Calculated properties

At the r²SCAN level, Pd4SnSb3 (Imm2) (remark: metallic, and in good metals electrons carry most of the heat) shows a bulk over shear modulus of 3.33, a longitudinal sound speed of 4.20 km/s, a transverse sound speed of 1.95 km/s, a mean sound speed of 2.19 km/s, a Debye temperature of 239 K and a minimum lattice thermal conductivity of 0.60 W/(m K). When TeO2 (P41212) is measured, the transverse speed of sound is 0.617 km/s (slow shear wave). When TeO2 (P43212) is measured, the mean speed of sound is 1.907 km/s (single crystal, 303 K). When TeO2 (tetragonal, P41212) is measured, the longitudinal speed of sound is 3.472 km/s (293 K, Hill average from single-crystal constants, ultrasonic pulse) and the Debye temperature is 232 K (single crystal, calorimetric, low-temperature limit, from heat capacity at 0.06-0.28 K, relaxation calorimetry). According to r2SCAN+rVV10, tellurite (tellurium dioxide) has a bulk over shear modulus of 1.65, a longitudinal sound speed of 3.32 km/s, a transverse sound speed of 1.92 km/s, a mean sound speed of 2.13 km/s, a Debye temperature of 256 K and a minimum lattice thermal conductivity of 0.65 W/(m K). According to r²SCAN, ZrTi2Pd4P4 (Pm) (remark: metallic, and in good metals electrons carry most of the heat) has a bulk over shear modulus of 2.29, a longitudinal sound speed of 5.89 km/s, a transverse sound speed of 3.10 km/s, a mean sound speed of 3.46 km/s, a Debye temperature of 411 K and a minimum lattice thermal conductivity of 1.1 W/(m K). At the r²SCAN level, NbCuSi (I4/mmm) (remark: metallic, and in good metals electrons carry most of the heat) shows a bulk over shear modulus of 1.77, a longitudinal sound speed of 6.82 km/s, a transverse sound speed of 3.87 km/s, a mean sound speed of 4.30 km/s, a Debye temperature of 532 K and a minimum lattice thermal conductivity of 1.4 W/(m K). At the r²SCAN level, NbV4Sn (F-43m) (remark: metallic, and in good metals electrons carry most of the heat) shows a bulk over shear modulus of 3.67, a longitudinal sound speed of 5.55 km/s, a transverse sound speed of 2.48 km/s, a mean sound speed of 2.80 km/s, a Debye temperature of 336 K and a minimum lattice thermal conductivity of 0.95 W/(m K). At the r²SCAN level, Ca3AuSn2 (P4/mmm) (remark: metallic, and in good metals electrons carry most of the heat) shows a bulk over shear modulus of 1.83, a longitudinal sound speed of 3.75 km/s, a transverse sound speed of 2.11 km/s, a mean sound speed of 2.34 km/s, a Debye temperature of 234 K and a minimum lattice thermal conductivity of 0.50 W/(m K). According to r2SCAN+U, erbium manganite (P63cm) has a bulk over shear modulus of 2.17, a longitudinal sound speed of 6.17 km/s, a transverse sound speed of 3.29 km/s, a mean sound speed of 3.68 km/s, a Debye temperature of 477 K and a minimum lattice thermal conductivity of 1.3 W/(m K). At the r²SCAN level, SrAlH5 (Pbcm) shows a bulk over shear modulus of 1.73, a longitudinal sound speed of 5.39 km/s, a transverse sound speed of 3.08 km/s, a mean sound speed of 3.42 km/s, a Debye temperature of 467 K and a minimum lattice thermal conductivity of 1.4 W/(m K). According to r2SCAN+rVV10, C6H6N2O3 (P-1) has a bulk over shear modulus of 2.31, a longitudinal sound speed of 4.15 km/s, a transverse sound speed of 2.18 km/s, a mean sound speed of 2.43 km/s, a Debye temperature of 344 K and a minimum lattice thermal conductivity of 1.1 W/(m K). According to r²SCAN, Sc2GaS (Cmcm) (remark: metallic, and in good metals electrons carry most of the heat) has a bulk over shear modulus of 1.55, a longitudinal sound speed of 6.40 km/s, a transverse sound speed of 3.77 km/s, a mean sound speed of 4.18 km/s, a Debye temperature of 469 K and a minimum lattice thermal conductivity of 1.1 W/(m K). At the r²SCAN level, Sc4Pd5Au (C2/m) (remark: metallic, and in good metals electrons carry most of the heat) shows a bulk over shear modulus of 4.97, a longitudinal sound speed of 4.27 km/s, a transverse sound speed of 1.70 km/s, a mean sound speed of 1.93 km/s, a Debye temperature of 222 K and a minimum lattice thermal conductivity of 0.64 W/(m K). According to r²SCAN, Pt2CuB2 (I4/mmm) (remark: metallic, and in good metals electrons carry most of the heat) has a bulk over shear modulus of 2.82, a longitudinal sound speed of 4.77 km/s, a transverse sound speed of 2.34 km/s, a mean sound speed of 2.63 km/s, a Debye temperature of 347 K and a minimum lattice thermal conductivity of 1.0 W/(m K). According to r²SCAN, Ru5Ga4Ge (P4/mmm) (remark: metallic, and in good metals electrons carry most of the heat) has a bulk over shear modulus of 2.50, a longitudinal sound speed of 5.75 km/s, a transverse sound speed of 2.94 km/s, a mean sound speed of 3.29 km/s, a Debye temperature of 412 K and a minimum lattice thermal conductivity of 1.1 W/(m K). At the r²SCAN level, Zr4ZnAl (I422) (remark: metallic, and in good metals electrons carry most of the heat) shows a bulk over shear modulus of 1.97, a longitudinal sound speed of 5.31 km/s, a transverse sound speed of 2.92 km/s, a mean sound speed of 3.25 km/s, a Debye temperature of 354 K and a minimum lattice thermal conductivity of 0.83 W/(m K). At the r²SCAN level, ScNiRuGa (F-43m) (remark: metallic, and in good metals electrons carry most of the heat) shows a bulk over shear modulus of 2.14, a longitudinal sound speed of 5.80 km/s, a transverse sound speed of 3.11 km/s, a mean sound speed of 3.48 km/s, a Debye temperature of 428 K and a minimum lattice thermal conductivity of 1.1 W/(m K). At the r²SCAN level, CaRh3GaSi (P-6m2) (remark: metallic, and in good metals electrons carry most of the heat) shows a bulk over shear modulus of 2.06, a longitudinal sound speed of 5.79 km/s, a transverse sound speed of 3.15 km/s, a mean sound speed of 3.51 km/s, a Debye temperature of 409 K and a minimum lattice thermal conductivity of 1.0 W/(m K). At the r²SCAN level, HgSc2S4 (Fd-3m) shows a bulk over shear modulus of 2.95, a longitudinal sound speed of 4.98 km/s, a transverse sound speed of 2.41 km/s, a mean sound speed of 2.71 km/s, a Debye temperature of 286 K and a minimum lattice thermal conductivity of 0.69 W/(m K). According to r²SCAN, ZnInP (R-3m) (remark: metallic, and in good metals electrons carry most of the heat) has a bulk over shear modulus of 1.63, a longitudinal sound speed of 3.86 km/s, a transverse sound speed of 2.24 km/s, a mean sound speed of 2.49 km/s, a Debye temperature of 268 K and a minimum lattice thermal conductivity of 0.61 W/(m K). According to r2SCAN+rVV10, C3H3CuN2 (P21/c) has a bulk over shear modulus of 4.03, a longitudinal sound speed of 3.20 km/s, a transverse sound speed of 1.38 km/s, a mean sound speed of 1.56 km/s, a Debye temperature of 202 K and a minimum lattice thermal conductivity of 0.62 W/(m K). According to r2SCAN+rVV10, Y8AsP3Te4 (R-3m) (remark: metallic, and in good metals electrons carry most of the heat) has a bulk over shear modulus of 1.54, a longitudinal sound speed of 5.10 km/s, a transverse sound speed of 3.01 km/s, a mean sound speed of 3.33 km/s, a Debye temperature of 335 K and a minimum lattice thermal conductivity of 0.71 W/(m K). At the r2SCAN+U level, MoSiP3O11 (R-3c) shows a bulk over shear modulus of 1.48, a longitudinal sound speed of 5.28 km/s, a transverse sound speed of 3.15 km/s, a mean sound speed of 3.49 km/s, a Debye temperature of 442 K and a minimum lattice thermal conductivity of 1.2 W/(m K). At the r²SCAN level, VMnB (P-62m) (remark: metallic, and in good metals electrons carry most of the heat) shows a bulk over shear modulus of 1.40, a longitudinal sound speed of 9.29 km/s, a transverse sound speed of 5.62 km/s, a mean sound speed of 6.22 km/s, a Debye temperature of 876 K and a minimum lattice thermal conductivity of 2.6 W/(m K). At the r²SCAN level, Ba2Zn4GaAl3 (P-4m2) (remark: metallic, and in good metals electrons carry most of the heat) shows a bulk over shear modulus of 1.64, a longitudinal sound speed of 4.29 km/s, a transverse sound speed of 2.49 km/s, a mean sound speed of 2.76 km/s, a Debye temperature of 291 K and a minimum lattice thermal conductivity of 0.65 W/(m K). According to r2SCAN+rVV10, C26H10F2N4S2 (P-1) has a bulk over shear modulus of 1.77, a longitudinal sound speed of 3.89 km/s, a transverse sound speed of 2.21 km/s, a mean sound speed of 2.45 km/s, a Debye temperature of 330 K and a minimum lattice thermal conductivity of 0.94 W/(m K).